Simulation summary

compound  symmetry  case  functional  remark  result  measured
Ge₂Ga₂Te₅  P3̄m1, No. 164  pressure: 3 GPa  rVV10  -  unit cell dimension a 4.136 Å; lattice constant c 16.18 Å; ρ 6.394 g/cm³; mean nearest-neighbour (NN) spacing 2.854 Å; min. Ge–1NN distance 2.913 Å; maximum distance from Ge to its first-shell neighbors 2.977 Å  -
Na2PdO6  R-3  -  DFT-HSE06  -  calculated energy band gap 1.5 eV  -
Mg2ZnO3  P-6m2  -1.2% uniaxial strain along [1-100]  DFT-PBE  -  strain-induced change in total energy 0.527 meV/atom; uniaxial stress (tension positive) -1.147 GPa  -
TiO₂  P3₂21, No. 154  uniaxial strain ε = +1.6% along [11̄00]  DFT-PBEsol  doubtful  directionally averaged hole effective mass (harmonic mean) 1.697 mₑ  unstrained TiO2 (anatase, I41/amd): hole mass = 0.8 m_e
C14 Laves phase TiFe₂  P6₃/mmc, No. 194  +3.6% [0001] uniaxial strain, lateral dimensions fixed  DFT-PBEsol  doubtful  DOS within ~0.4 eV of EF 1.161 states/eV per atom; spin polarisation of the electronic states near the Fermi level -6.84 %; largest local magnetic moment (spin contribution) 1.729 μB  TiFe2 (P63/mmc): ordered moment = 1.4 μB (for Fe, the largest, on the 6h site, at 4 K)
GaInN₂  Pmn2₁, No. 31  Pm-type order, 50% pairs of dissimilar atoms  PBE+D4  doubtful: it includes the strain energy of another functional's geometry  relative energy E_rel (reference: P3m1 ordering) -29.03 meV/atom  -
Ag₂CuSn  P3m1, No. 156  pressure: 2 GPa  MACE-MPA-0 (machine-learned potential)  -  atomic volume 18 Å³ per atom  -
VWSSe₃  P3m1, No. 156  fixed NbWSSe₃ cell  DFT (LDA)  -  magnetic moment 0.1 μB/atom  -
Re₂SSe₃  -  two-dimensional structure, fixed W₂SSe₃ cell  DFT-PBE  -  mean nearest-neighbour (NN) spacing 2.464 Å; thickness between the outermost atoms 3.545 Å; mean Re-site bond distance (CN = 6) 2.527 Å  -
Ge₈S₂Se₅Te  Pm, No. 6  uniaxial strain ε = +1% along [100]  HSE06@PBE  -  calculated minimum direct band gap 1.153 eV  -
InGa₃N₄  P3m1, No. 156  (0001) biaxial strain, ε = -0.5%  GFN1-xTB (tight binding)  -  strain-induced change in total energy 0.387 meV/atom; mean in-plane normal stress in the tension-positive convention -0.926 GPa  -
cinnabar HgTe  -  -  DFT-PBEsol  -  second-order elastic constant C44 18.09 GPa; Poisson's ratio (Voigt–Reuss–Hill average) 0.298; speed of sound (longitudinal, polycrystalline) 2.377 km s⁻¹; transverse elastic wave velocity in the polycrystal 1.274 km s⁻¹; θD from elastic constants 136.4 K  HgTe (F-43m): Poisson's ratio = 0.344 (isotropic average of measured elastic constants), longitudinal speed of sound = 2.76 km/s (298 K), Debye temperature = 141.5 K
AsAl₂BN₄  Pm, No. 6  (001) biaxial strain, ε = -0.75%  DFT-PBE  -  atomic volume 10 Å³ per atom  -
AgCuAl₆  P4/mmm, No. 123  (001) plane strained biaxially by +1.6%, remaining dimensions unchanged  PET-OMAD-S (machine-learned potential)  -  strain-induced change in total energy 3.789 meV/atom; mean in-plane normal stress in the tension-positive convention 2.296 GPa  -
ScGe2SbS5  -  sheet, -1% biaxial strain in its plane  DFT-HSE06  -  calculated minimum direct band gap 1.180 eV  -
Sc₂YN₃  P3̄m1, No. 164  -  DFT-PBEsol  -  ρ 5.021 g/cm³; mean nearest-neighbour (NN) spacing 2.285 Å; unit cell dimension a 3.253 Å; lattice constant c 7.968 Å; mean Y-site bond distance (CN = 6) 2.366 Å  -
SrTiO3  Amm2  -  rigid-ion Morse (force field)  -  total-energy difference E − E_P4mm 0.00 meV/atom  -
GeTe  Pnma, No. 62  -  rVV10  -  formation energy from the elements -0.1 eV per atom  GeTe (R3m): formation enthalpy = -33.5 kJ/mol
KSnAs  P6₃mc, No. 186  -  GW (G₀W₀@PBE)  -  calculated energy band gap 0.8 eV  optical gap = 0.65 eV (from a Tauc plot for an indirect gap, at an unstated temperature, by diffuse reflectance)
HfSSe  R3m  -2.4% uniaxial strain along [1-100]  r2SCAN+D3(BJ)  -  unit cell dimension a 3.525 Å; lattice constant c 19.11 Å; ρ 6.902 g/cm³; mean nearest-neighbour (NN) spacing 2.576 Å; min. Hf–1NN distance 2.531 Å; maximum distance from Hf to its first-shell neighbors 2.681 Å  -
WMoS₂Se₂  P3m1, No. 156  +2% [112̄0] uniaxial strain, lateral dimensions fixed  GFN1-xTB (tight binding)  -  directionally averaged hole effective mass (harmonic mean) 0.644 mₑ; strain-induced change in total energy 3.565 meV/atom; uniaxial stress (tension positive) 3.068 GPa  -
Mg₂Cd₃Zn₃O₈  P3m1, No. 156  +2.4% [0001] uniaxial strain, lateral dimensions fixed  DFT (LDA)  -  calculated minimum direct band gap 0.310 eV  -
Ba2ZrPbO6  Fm-3m  at 5 GPa  DFT-PBEsol  -  average electronic part of the relative permittivity 5.087; long-wavelength index of refraction (isotropic average) 2.256; extraordinary minus ordinary refractive index 0.000  -
Fe₂PtNi₉  P4/mmm, No. 123  uniaxial strain ε = +1% along [100]  PET-OMat-S (machine-learned potential)  -  strain-induced change in total energy 0.544 meV/atom; uniaxial stress (tension positive) 1.544 GPa  -